Simulation summary

At the DFT-PBEsol level, Cd4SSeTe2 (R3m) (external pressure of 3 GPa) shows a volume of 22.9 Å³ per atom.

At the DFT-PBEsol level, TiLaNaO4 (P4/nmm) shows a volume of 13.1 Å³ per atom.

As measured, CaAuIn2 (Cmcm) has a volume of 23.29 Å³/atom (diffraction). According to MACE-MPA-0 (machine-learned potential), CaAuIn2 (Cmcm) has a volume of 24.5 Å³ per atom.

Experiment gives unstrained GdScO3 (Pnma) a volume of 12.47 Å³/atom (diffraction). At the DFT-PBEsol level, gadolinium scandate (Pnma) (uniaxial strain ε = +3% along [100]) shows a volume of 12.4 Å³ per atom.